Computed values

Formula; Symmetry; System; Method; Remark; Result; experiment
MoW2Si6; C2/m; (100) facet, thickness t = 3.9 Å; WC; -; calculated VBM–CBM gap 0.0 eV; -
MoC; F-43m; (110) surface, 6.6 Å film; DFT-PBEsol; -; WF 5.1 eV; MoC (phase not stated): work function = 3.8 eV
Sn2ZnNi; P-3m1; (10-10) facet, thickness t = 14.4 Å; DFT (LDA); doubtful: it includes the strain energy of another functional's geometry; specific surface energy 1.0 J/m2; -
4H-silicon carbide; P6_3mc; -; GLLB-SC; -; calculated VBM–CBM gap 3.6 eV; band gap = 3.3 eV (4H, indirect)
palladium; -; (111) facet, thickness t = 17.9 Å; DFT-PBEsol; -; mean density of states in a window of roughly ±0.2 eV centred on EF 2.207 states/eV per atom; -
zinc-blende Si0.5Ge0.5; F-43m; -; SevenNet-l3i5 (machine-learned potential); -; volume per atom 22 Å³ per atom; -
WMoSTe3; Pmc21; -; DFT-PBEsol; doubtful: it includes the strain energy of another functional's geometry; ΔEf -0.4 eV per atom; -
Na4HF3; Pm-3m; -; rev-vdW-DF2; -; volume per atom 13 Å³ per atom; -
aluminum nitride; -; substitutional Ge on the Al site (Ge_Al), substituted fraction x = 1/18; DFT (LDA); -; "total spin magnetic moment of the cell 0.910 Bohr magnetons; largest single-site spin moment (m_max) 0.385 Bohr magnetons"; -
ordered In0.75Ga0.25As0.25P0.75; Pm; -; DFT-PBEsol; -; "transverse acoustic velocity vT in polycrystalline form 2.631 km/s; Debye characteristic temperature from elastic data 299.9 K"; -
spinel magnesium indium oxide; Fd-3m; neutral In-site vacancy (V_In), 28-site supercell, all Δμ = 0 relative to the elemental phases; MACE-MPA-0 (machine-learned potential); -; formation enthalpy 7.5 eV; -
iron; Fm-3m; (001) facet, thickness t = 5.1 Å; DFT (r2SCAN); doubtful; WF 5.0 eV; Fe (bcc, Im-3m): work function = 4.68 eV (single crystal, (001) face)
ZrPtSn; F-43m; Ga substituting for Sn, 1 in 16; DFT (r2SCAN); -; "unit cell dimension a 6.369 angstrom; mean dopant-site bond length (CN = 4) 2.720 angstrom; change in average atomic volume -0.412 %"; -
ordered GaTe0.5Se0.5; P-3m1; -; PET-OMat-S+D3(BJ) (machine-learned potential); -; volume per atom 27 Å³ per atom; -
WZrBi2O8; C2; -; DFT-PBEsol; -; "unit cell dimension a 7.104 angstrom; unit-cell edge length b 11.21 angstrom; lattice parameter c 5.124 angstrom"; -
SnSi5C6; P31m; -; PBE+D3(BJ); -; harmonic average of the effective mass of holes over crystal directions 0.646 m_e; -
Sn5SiGe6; P3m1; Sb substituting for Ge (site 1 of 6), 16.7% Sb; DFT-PBEsol; -; "unit cell dimension a 4.303 angstrom; lattice parameter c 21.34 angstrom; mean dopant-site bond length (CN = 4) 2.786 angstrom; change in average atomic volume 4.644 %"; -
gallium nitride; -; -; DFT (r2SCAN); -; volume per atom 11 Å³ per atom; volume = 11.52 Å³/atom (diffraction)
VMoS2Te2; P3m1; neutral Te-site vacancy (v_Te) (next to 3 Mo), 24 atoms per supercell; DFT (r2SCAN); -; "mean density of states in a window of roughly ±0.4 eV centred on EF 0.304 states/eV per atom; spin polarization near the Fermi level -12.54 %; total spin magnetic moment of the cell 3.595 Bohr magnetons; largest single-site spin moment (m_max) 0.846 Bohr magnetons"; -
θ-alumina; C2/m; (100) facet, thickness t = 17.4 Å; DFT-PBE; -; "nearest-neighbor distance averaged over all atoms 1.800 angstrom; z_max − z_min of the slab's atomic positions 15.50 angstrom; shortest interatomic contact 1.760 angstrom"; -
ordered In0.5Ga0.5Se0.5Te0.5; R3m; -; PET-OMAD-S+D3(BJ) (machine-learned potential); -; "second-order elastic constant C11 63.51 GPa; second-order elastic constant C12 23.12 GPa; second-order elastic constant C13 17.66 GPa; second-order elastic constant C33 49.97 GPa; second-order elastic constant C44 -26.18 GPa"; -
TlKCl2; P-3m1; (10-10) facet, thickness t = 11.2 Å; DFT-PBEsol; -; "nearest-neighbor distance averaged over all atoms 3.023 angstrom; z_max − z_min of the slab's atomic positions 9.334 angstrom; shortest interatomic contact 2.974 angstrom"; -
VTiO4; I-4m2; -; DFT-PBE; -; ΔEf -2.7 eV per atom; -
ordered Hf0.75Zr0.25O2; Immm; (010) facet, thickness t = 6.9 Å; DFT-PBE; -; E_vac − E_VBM 7.4 eV; -
NaCl-type scandium monosulfide; -; -; rev-vdW-DF2; -; mean density of states in a window of roughly ±0.4 eV centred on EF 0.504 states/eV per atom; -
PdCd3; Pm-3m; (111) surface, 9.6 Å film; DFT-PBEsol; -; WF 4.5 eV; -
NbMoIr2Si2; Pmc21; -; DFT (r2SCAN); -; net magnetic moment μ 0.1 μB/atom; -
SnMn2Ti; Ama2; (100) facet, thickness t = 6.6 Å; DFT-PBEsol; -; specific surface energy 1.6 J/m2; -
orthorhombic cesium lead bromide; -; (010) facet, thickness t = 9.1 Å; hybrid DFT (HSE06); -; calculated direct band gap 4.109 eV; -
ordered Ge0.75Si0.25; P3m1; neutral Ge-on-Si antisite (Ge_Si), Ge-rich limit, 36-atom supercell; DFT (r2SCAN); doubtful: it includes the strain energy of another functional's geometry; formation enthalpy 0.1 eV; -
hcp Ag; P63/mmc; neutral Ag interstitial, 36-atom cell, from the pure elements; EAM (force field); -; formation enthalpy 3.4 eV; -
Zr2HfSe5Te; Cm; -; PBE+rVV10L; doubtful: it includes the strain energy of another functional's geometry; ΔEf -1.2 eV per atom; -